DFT results

Formula; Space group; Case; Functional; Result; experiment
Cu₂GeSTe₂; Imm2, orthorhombic; -; DFT (r2SCAN); "a-axis length 4.182 Å; lattice parameter b 12.25 Å; lattice parameter c 5.567 Å; calculated density 5.671 g/cm^3; average nearest-neighbour interatomic distance 2.386 Å; shortest interatomic contact 2.263 Å"; -
TeV₂; P4/nmm, tetragonal; N on the Te site, 1 in 8; r²SCAN+D3(BJ); "a-axis length 3.143 Å; lattice parameter c 10.57 Å; average distance from the dopant site to its 9 nearest neighbors 2.641 Å; atomic volume change ΔΩ/Ω0 -2.344 %"; -
RuIr4; I4/m; -; DFT (r2SCAN); "a-axis length 6.056 Å; lattice parameter c 3.831 Å; calculated density 20.56 g/cm^3; average nearest-neighbour interatomic distance 2.697 Å; shortest interatomic contact 2.695 Å"; -
Ag₂InTm; Fm3̄m, cubic; -; DFT-PBEsol; "a-axis length 6.893 Å; calculated density 10.13 g/cm^3; average nearest-neighbour interatomic distance 2.985 Å; shortest interatomic contact 2.985 Å"; a = 6.867 Å (diffraction)
Mg₂O₃Zn; Cmc2₁, orthorhombic; -; hybrid DFT (HSE06); "a-axis length 9.799 Å; lattice parameter b 5.655 Å; lattice parameter c 5.144 Å; calculated density 3.774 g/cm^3; average nearest-neighbour interatomic distance 1.969 Å; shortest interatomic contact 1.964 Å"; -
PtTe; R3̄m, rhombohedral; P on the Te site, 1 in 26; r²SCAN+D3(BJ); "a-axis length 3.943 Å; lattice parameter c 20.22 Å; average distance from the dopant site to its 3 nearest neighbors 2.266 Å; atomic volume change ΔΩ/Ω0 -0.545 %"; -
AuMgPtSc; F4̄3m, cubic; -; DFT (r2SCAN); a-axis length 6.543 Å; -
BPTa₂; P6₃/mmc, hexagonal; -; DFT (r2SCAN); "a-axis length 3.336 Å; lattice parameter c 11.59 Å; calculated density 12.00 g/cm^3; average nearest-neighbour interatomic distance 2.347 Å; shortest interatomic contact 2.276 Å"; -
Al₇As₆Sb; Cm, monoclinic; Si on the Al site (site 5 of 7), 1 in 21; DFT (r2SCAN); "a-axis length 13.42 Å; lattice parameter b 4.072 Å; lattice parameter c 12.14 Å; average distance from the dopant site to its 4 nearest neighbors 2.403 Å; atomic volume change ΔΩ/Ω0 -0.648 %"; -
RbLi2InCl6; R-3; -; hybrid DFT (HSE06); "a-axis length 6.457 Å; lattice parameter c 23.55 Å"; -
AsMgPSn; I2₁2₁2₁, orthorhombic; In on the Mg site, 1 in 10; DFT (r2SCAN); "a-axis length 5.970 Å; lattice parameter b 6.032 Å; lattice parameter c 11.81 Å; average distance from the dopant site to its 4 nearest neighbors 2.623 Å; atomic volume change ΔΩ/Ω0 1.105 %"; -
CrMnPd₆; P4/mmm, tetragonal; -; DFT (r2SCAN); "a-axis length 3.898 Å; lattice parameter c 7.787 Å"; -
GaPtSc₄Zn₂; R3̄m, rhombohedral; -; DFT (r2SCAN); "a-axis length 4.692 Å; lattice parameter c 22.90 Å"; -
MoRu₅; Amm2, orthorhombic; W on the Mo site, 1 in 6; DFT (r2SCAN); "a-axis length 4.303 Å; lattice parameter b 2.726 Å; lattice parameter c 14.16 Å; average distance from the dopant site to its 12 nearest neighbors 2.706 Å; atomic volume change ΔΩ/Ω0 0.077 %"; -
Rh4SiP; R-3m; Sb substituting for P, 1 in 4; DFT (r2SCAN); "a-axis length 3.970 Å; lattice parameter c 19.34 Å; average distance from the dopant site to its 8 nearest neighbors 2.542 Å; atomic volume change ΔΩ/Ω0 3.625 %"; -
Hf₃Si₂; P4/mbm, tetragonal; In on the Si site, 1 in 12; DFT (r2SCAN); "a-axis length 7.074 Å; lattice parameter c 3.646 Å; average distance from the dopant site to its 9 nearest neighbors 2.838 Å; atomic volume change ΔΩ/Ω0 1.739 %"; -
Cs₂Se₄Sn₂Sr; C2/m, monoclinic; -; hybrid DFT (HSE06); "a-axis length 18.52 Å; lattice parameter b 4.290 Å; lattice parameter c 9.153 Å"; -
MoRu10Co; R-3; -; DFT (r2SCAN); "a-axis length 4.652 Å; lattice parameter c 25.84 Å"; -
BPd₃; Pnma, orthorhombic; -; DFT (r2SCAN); "a-axis length 5.484 Å; lattice parameter b 7.626 Å; lattice parameter c 4.862 Å"; a = 5.464, b = 7.563, c = 4.851 Å (polycrystal, 293 K, Guinier powder X-ray diffraction, on the paper's own axes)
molybdenum monoboride; C2/c, monoclinic; -; DFT (r2SCAN); "a-axis length 3.147 Å; lattice parameter b 8.489 Å; lattice parameter c 3.084 Å"; -
Al₂Co₃Mo₃; R32, rhombohedral; Si on the Al site, 1 in 8; DFT (r2SCAN); "a-axis length 6.932 Å; lattice parameter c 7.593 Å; average distance from the dopant site to its 13 nearest neighbors 2.665 Å; atomic volume change ΔΩ/Ω0 -0.506 %"; -
Pd3S; Cmcm; -; DFT (r2SCAN); "a-axis length 7.360 Å; lattice parameter b 5.351 Å; lattice parameter c 6.411 Å"; -
Mg2ScNbO6; R3; S substituting for O (site 1 of 2), 1 in 24; hybrid DFT (HSE06); "a-axis length 5.250 Å; lattice parameter c 14.21 Å; average distance from the dopant site to its 4 nearest neighbors 2.360 Å; atomic volume change ΔΩ/Ω0 3.417 %"; -
monoclinic strontium orthosilicate; -; Pb on the Si site, 1 in 4; hybrid DFT (HSE06); "a-axis length 5.822 Å; lattice parameter b 7.199 Å; lattice parameter c 11.21 Å; average distance from the dopant site to its 4 nearest neighbors 2.030 Å; atomic volume change ΔΩ/Ω0 6.120 %"; -